DFT results

| Compound | Space group | Case | Theory | Remark | Result | expt. |
|---|---|---|---|---|---|---|
| PdSe2 | P21/c | - | SCAN+rVV10 | - | calculated widest gap in the density of states around EF 0.617 eV; calculated occupied-unoccupied gap 0.617 eV | PdSe2 (layered pentagonal, Pbca): band gap 0.49 eV (300 K, photoconductor spectral response) |
| HgCdMg2Se4 | No. 156 | (11-20)-oriented surface, 8.6 Å thick film | DFT-HSE06 | - | IP 6.3 eV | - |
| NiY2As2 | No. 194 | (11-20)-oriented surface, 6.1 Å thick film | DFT-PBEsol | doubtful: the gap is so narrow that the bands may be crossed or inverted | calculated VBM–CBM gap 0.1 eV | - |
| Pt2B | No. 70 | (010)-oriented surface, 6.4 Å thick film | DFT-r2SCAN | doubtful | DOS near EF (about ±0.2 eV) 0.365 states/eV per atom | - |
| BaLi2SiTe4 | No. 121 | - | PET-MAD-S 1.6 (machine-learned potential) | - | c44 14.94 GPa; ν (Hill average) 0.272; vL (polycrystal) 3.266 km s⁻¹; speed of sound (shear waves, polycrystal) 1.828 km s⁻¹; Debye characteristic temperature from elastic data 191.7 K | - |
| BiAgSF2 | No. 63 | (100)-oriented surface, 7.6 Å thick film | HSE03 | doubtful: it includes the strain energy of another functional's geometry | specific surface energy 0.2 J/m2 | - |
| Ru3Nb2Y | No. 123 | (110)-oriented surface, 6.7 Å thick film | DFT-PBEsol | - | specific surface energy 2.1 J/m2 | - |
| In3Ga2PAs4 | Cm | - | r2SCAN+rVV10 | - | calculated minimum direct band gap 0.452 eV | - |
| TaSiGe | No. 151 | - | mBEEF | - | DOS near EF (about ±0.4 eV) 0.301 states/eV per atom; alloy formation enthalpy from the P6422 parent compounds TaSi2 and TaGe2 26.88 meV per atom | - |
| AlIn3N3P | No. 8 | - | DFT-HSE06 | - | calculated minimum direct band gap 1.068 eV | - |
| UAu2Sn | R-3m | Bi substituting for Sn, 1 in 8 | DFT-PBEsol | - | a-axis lattice constant 4.928 Å; c-axis length 12.03 Å; mean distance between the dopant and its 8 nearest neighbours 3.078 Å; relative change in volume per atom 0.808 % | - |
| VSi2 | P3212 | - | r2SCAN+SOC | - | DOS near EF (about ±0.4 eV) 0.441 states/eV per atom | - |
| Ni4Co4Mn | - | (100) surface slab, thickness ≈ 11 Å, indices referred to the ordered cell, Fe substituted for the outermost Ni | DFT-PBEsol | - | magnetization M 1.7 μB/atom | - |
| Al2InSc2N5 | No. 44 | - | optPBE-vdW | - | calculated VBM–CBM gap 1.5 eV | - |
| Sn5MgTe6 | No. 12 | (010)-oriented surface, 19.8 Å thick film | HISS | - | calculated minimum direct band gap 0.760 eV | - |
| Bi2Ba4S | No. 139 | - | DFT-PBEsol | - | electron band mass 0.08 m0 | - |
| Pb3Sn4InCo4 | No. 38 | - | DFT-PBEsol | - | DOS near EF (about ±0.4 eV) 0.736 states/eV per atom; maximum phonon frequency at Γ (simulation cell) 207.4 1/cm; alloy formation enthalpy from the P4/mbm parent compounds CoInSn and CoSnPb -0.539 meV per atom | - |
| pyrochlore Ir2La2O7 | - | S replacing O (S_O) (next to 4 La), 1/28 substitution | DFT-PBEsol | doubtful: the cell isn't fully relaxed | DOS near EF (about ±0.4 eV) 0.420 states/eV per atom | - |
| Pb7F12Br2 | No. 174 | Bi replacing Pb (Bi_Pb) (4-fold site), 1/14 substitution | DFT-r2SCAN | - | a-axis lattice constant 10.48 Å; c-axis length 3.922 Å; mean distance between the dopant and its 4 nearest neighbours 2.299 Å; relative change in volume per atom 0.528 % | - |
| CsCl-type GaRh | - | (110)-oriented surface, 6.4 Å thick film | WC | doubtful: it includes the strain energy of another functional's geometry | specific surface energy 1.6 J/m2 | - |
| Cu2CaO4 | No. 53 | Cd replacing Cu (Cd_Cu), 1/8 substitution | WC | - | calculated occupied-unoccupied gap 0.206 eV | - |
| In3Se4 | No. 12 | (110)-oriented surface, 11.4 Å thick film | SCAN+rVV10 | - | DOS near EF (about ±0.2 eV) 0.234 states/eV per atom | - |
| Ga5In2Sb7 | No. 1 | S replacing Sb (S_Sb) (site 5 of 7), 1/14 substitution | optB86b-vdW | doubtful: it includes the strain energy of another functional's geometry | energy of substitution -0.3 eV | - |
| Fe4HfMg | No. 216 | neutral Fe-on-Hf antisite (Fe_Hf), 24-atom supercell | TM | - | DOS near EF (about ±0.4 eV) 0.855 states/eV per atom; electron spin polarization in an energy window around EF -1.47 %; net spin magnetization integrated over the cell 27.97 μB; highest spin magnetic moment among all atomic sites 2.675 μB | - |